Computed values

AlB2-type TaB2 in P6/mmm by PET-OMat-S (machine-learned potential) (remark: without LO-TO splitting) => ω_max(Γ) 776 1/cm
Pt7Ag4 in C2/m, monoclinic by SevenNet-l3i5 (machine-learned potential) => formation energy per atom 0.0 eV/atom
gray As in R-3m, +4.5% uniaxial strain along [11-20] by r²SCAN+D3(BJ) (remark: doubtful: the k-mesh, or the interpolation on it, may be too coarse) => density of electronic states g(E) within roughly 0.2 eV on either side of the Fermi level 0.081 states/eV per atom
C6H4ClN3 in P-1, at 1.5 GPa by r²SCAN+rVV10 => volume 10 Å3/atom [measured: C6H4ClN3 (P-1) at ambient pressure: volume = 10.63 Å³/atom (100 K, diffraction)]